Simulation summary

PBE+D3(BJ) run on Sn4S3Se2Te3 in Pm, bromine-on-selenium substitution (site 1 of 2), 1 in every 4 substituted finished: density of states within about 0.4 eV of the Fermi level = 0.282 states/eV per atom
PBE run on PtCu intermetallic in P-6m2, (11-20)-oriented surface, t_film = 8.2 Å finished: work function = 4.95 eV
PET-OMat-S (machine-learned potential) run on PdAu in R-3m, neutral Au vacancy, under -0.5% of biaxial strain in the (0001) plane ({111} on the underlying cubic axes), 32-atom cell, Pd-rich finished: formation energy = 0.73 eV
PBE run on Ti2CN in P4/mmm, (110)-oriented surface, t_film = 6.4 Å finished: mean distance to the nearest neighbour = 2.097 Å, distance between the film's outermost nuclei = 4.433 Å, shortest distance between two atoms = 2.030 Å
PBE run on Al2Cu intermetallic in P-3m1, neutral missing aluminum atom, 27-atom host supercell finished: density of states within about 0.4 eV of the Fermi level = 0.309 states/eV per atom
PBE run on titanium oxide TiO2 in Pnma, (010)-oriented surface, t_film = 7.5 Å finished: electron affinity = 4.63 eV [observed: TiO2 (phase not stated): electron affinity = 3.9 eV]
HSE06@PBE run on low quartz (SiO2), (0001)-oriented surface, t_film = 9.1 Å finished: electron affinity = 4.00 eV [observed: SiO2 (amorphous): electron affinity = 0.9 eV (300 K, approximate)]
PBEsol run on magnesium tin oxide Mg2SnO4 in Pbam, (010)-oriented surface, t_film = 14.7 Å finished: mean distance to the nearest neighbour = 1.994 Å, distance between the film's outermost nuclei = 13.09 Å, shortest distance between two atoms = 1.867 Å
rVV10 run on CdAsSe3 in R-3 finished: formation energy = -0.18 eV/atom
PBEsol run on gallium arsenide GaAs, (10-10)-cut slab, thickness ≈ 10 Å, N substituted for the outermost As finished: mean distance to the nearest neighbour = 2.197 Å, height between the outermost atoms = 6.578 Å, distance from a replaced site to the nearest atom of the rest of the film = 1.842 Å
PBE+D3(BJ) run on Te in Pm-3m finished: Poisson's ratio (Hill average) = 0.416, longitudinal speed of sound in a polycrystal = 3.239 km/s, transverse speed of sound in a polycrystal = 1.228 km/s, elastic Debye temperature = 131.9 K [observed: Te (P3121): Debye temperature = 153 K (low temperature limit); Te (P3221): transverse speed of sound = 1.41 km/s (polycrystal, 98% dense, ultrasonic pulse-echo); Te (hexagonal, P3121): Poisson's ratio = 0.33, longitudinal speed of sound = 2610 m/s (293 K)]
BLYP+D3(BJ) run on ordered Cd0.5Zn0.5Te in Pmn21 finished: calculated smallest direct gap = 0.841 eV
PET-MAD-S 1.6 (machine-learned potential) run on RhPt intermetallic in R-3m, (11-20)-oriented surface, t_film = 5.5 Å finished: surface energy = 2.44 J/m2
SevenNet-l3i5 (machine-learned potential) run on Ru4Co2Cu2Al7 intermetallic in Cm finished: shear modulus (Hill average) = 53.42 GPa, Young's modulus (Hill average) = 145.1 GPa, Poisson's ratio (Hill average) = 0.358
r2SCAN run on NiAl, (001) film, about 10 Å thick (on the ordered crystal's own axes), with Sn for the outermost Al finished: work function = 4.24 eV
AM05 run on Pd6Si2Ge in P-6 finished: formation energy = -0.74 eV/atom